Simulation summary

1. V2Co3Ni (Cmmm): HSE06 (remark: without LO-TO splitting) highest Γ-point phonon frequency 328 cm-1
2. CaAl2S4 (R-3m), shear strain of +1.5% between the [1-100] and [0001] directions: HSE06+D3 (remark: without LO-TO splitting) highest Γ-point phonon frequency 601 cm-1
3. ZrNbGe2Sb2 (P4mm), -3% biaxial strain in the (001) plane, other dimensions held: r²SCAN (remark: without LO-TO splitting) highest Γ-point phonon frequency 259 cm-1
4. YZrB4 (Immm): GGA-PBEsol (remark: without LO-TO splitting) highest Γ-point phonon frequency 731 cm-1
5. AsSeCl (P3m1), (0001) biaxial strain, ε = +3%: LDA (remark: without LO-TO splitting) highest Γ-point phonon frequency 262 cm-1
6. HfTiMoAg (P4mm): r²SCAN (remark: without LO-TO splitting) highest Γ-point phonon frequency 272 cm-1
7. Hf2ZrAlC4 (Pmmm): GGA-PBEsol (remark: without LO-TO splitting) highest Γ-point phonon frequency 684 cm-1
8. Ta3Mo (Immm), constrained to the Zr3Mo lattice: HSE03 (remark: without LO-TO splitting) highest Γ-point phonon frequency 162 cm-1
9. CS2 (R-3c), under 8 GPa: rVV10 (remark: without LO-TO splitting) highest Γ-point phonon frequency 1547 cm-1; vs experiment: CS2 (Cmce) at ambient pressure: highest zone-centre phonon = 1530 cm⁻¹ (ATR infrared)
10. Rh2MnAl (P4/mmm): GGA-PBEsol (remark: without LO-TO splitting) highest Γ-point phonon frequency 318 cm-1
11. Ga3AlAs2Sb2 (Pmm2), (100) biaxial strain, ε = -0.8%: GGA-PBEsol (remark: without LO-TO splitting) highest Γ-point phonon frequency 348 cm-1
12. Cs2RbRhCl6 (Fm-3m): PET-MAD-S 1.6 (machine-learned potential) (remark: without LO-TO splitting) highest Γ-point phonon frequency 321 cm-1
13. Nb3MoS8 (R3m), (0001) biaxial strain, ε = +1.5%: rVV10 (remark: without LO-TO splitting) highest Γ-point phonon frequency 371 cm-1
14. SrYAgSe3 (Cmcm): r²SCAN (remark: without LO-TO splitting) highest Γ-point phonon frequency 191 cm-1
15. SiAsS (P-1), +2.4% uniaxial strain along [100], other dimensions held: HSE06+D3 (remark: without LO-TO splitting) highest Γ-point phonon frequency 556 cm-1
16. Rb3Al2GaBi3H3 (R3), +3% uniaxial strain along [1-100], other dimensions held: GGA-PBEsol (remark: without LO-TO splitting) highest Γ-point phonon frequency 1543 cm-1
17. AlGaTe2 (Cm): r²SCAN+D3(BJ) (remark: without LO-TO splitting) highest Γ-point phonon frequency 384 cm-1
18. Nb2WMo2 (I4/mmm): PET-OMat-S (machine-learned potential) (remark: without LO-TO splitting) highest Γ-point phonon frequency 247 cm-1
19. TaZrCrRu (P4mm): HSE06 (remark: without LO-TO splitting) highest Γ-point phonon frequency 266 cm-1
20. Y2NBi (P4/nmm), (110) biaxial strain, ε = +1%: PET-OMAD-S (machine-learned potential) (remark: without LO-TO splitting) highest Γ-point phonon frequency 496 cm-1
21. NiCuAl2 (I-4m2): GGA-PBEsol (remark: without LO-TO splitting) highest Γ-point phonon frequency 404 cm-1
22. Sr4Sb2O (I4mm), +2% uniaxial strain along [001], other dimensions held: GGA-PBEsol (remark: without LO-TO splitting) highest Γ-point phonon frequency 285 cm-1
23. In4Ga2As3Sb3 (P3m1): r²SCAN (remark: without LO-TO splitting) highest Γ-point phonon frequency 247 cm-1
24. AlLa (Pm-3m): PET-OMAD-S (machine-learned potential) (remark: without LO-TO splitting) highest Γ-point phonon frequency 190 cm-1
25. RbHgGaF6 (P312): GGA-PBEsol (remark: without LO-TO splitting) highest Γ-point phonon frequency 492 cm-1
26. Na3H2F (I4/mmm): r²SCAN (remark: without LO-TO splitting) highest Γ-point phonon frequency 921 cm-1
27. Ta5Pd2 (I4/mmm), (001) biaxial strain, ε = +1.6%: r²SCAN (remark: without LO-TO splitting) highest Γ-point phonon frequency 184 cm-1
28. Rb2CaThTe4 (P2/m): MACE-MPA-0 (machine-learned potential) (remark: without LO-TO splitting) highest Γ-point phonon frequency 168 cm-1
29. Sr2SnO4 (P21/m): GGA-PBEsol (remark: without LO-TO splitting) highest Γ-point phonon frequency 695 cm-1
30. Ag2Te2Se (C2/m): r²SCAN (remark: without LO-TO splitting) highest Γ-point phonon frequency 188 cm-1
31. CaZrZnGa (F-43m): GGA-PBEsol (remark: without LO-TO splitting) highest Γ-point phonon frequency 235 cm-1
32. In4GaN4Sb (R3m): SevenNet-l3i5 (machine-learned potential) (remark: without LO-TO splitting) highest Γ-point phonon frequency 594 cm-1